PBEsol predicts that a freestanding sheet of Se5V has a spin polarisation near the Fermi level of 54.73 % and a maximum spin magnetic moment on a single atom of 1.034 μ_B.
HSE06 gives GeSiN2O (space group Cc) a ΔE_f of -1.23 eV atom⁻¹.
vdW-DF3-opt2 predicts that a neutral Zn-on-Cd antisite in CdZn3O4 (space group R-3m) (32-atom cell) has a calculated width of the largest electronic gap close to E_F of 0.322 eV and a calculated HOMO-LUMO energy gap ΔE_HL of 0.322 eV. In experiments on CdZn3O4 (alloy, P63mc), the band gap is 2.46 eV (film, near-band-edge luminescence).
rev-vdW-DF2 gives the Ti_Si defect in NiSi2 (space group No. 225) (1 in 16) (remark: doubtful: it includes the strain energy of another functional's geometry) a substitution energy of -0.61 eV.
PBEsol predicts that ordered Mg0.8Zn0.2Cu (space group No. 123) has a volume per atom of 14.4 Å³ per atom.
SOGGA gives EuF7Sn (space group No. 4) a maximum spin magnetic moment on a single atom of 5.915 μ_B.
r2SCAN predicts that the Cd_Sn defect (next to 3 Au and 1 Sb) in Au2SbSn2 (space group No. 36) (1 in 12) has a substitution energy of -0.31 eV.
LDA predicts that the (110) surface of UAs (space group Pm-3m) (9.8 Å film) has a vacuum work function of 3.74 eV.
PBEsol gives the Ni2Sc2Si(010) surface (space group No. 15) (10.0 Å film) a density of states within about 0.2 eV of the Fermi energy of 0.736 states/eV per atom.
OFR2 predicts that the neutral Se_Te defect in ordered ScTe0.25Se0.75 (space group No. 47) (32-atom cell) has a density of states within about 0.4 eV of the Fermi energy of 0.669 states/eV per atom.
r²SCAN+D3(BJ) gives AsP3S2Te4 (space group No. 8) a ΔE_f of 0.05 eV atom⁻¹.
PBEsol predicts that the Ag_Ir defect (site 2 of 2) in Ir2Mo (space group No. 62) (1 in 16) has a substitution energy of 2.14 eV.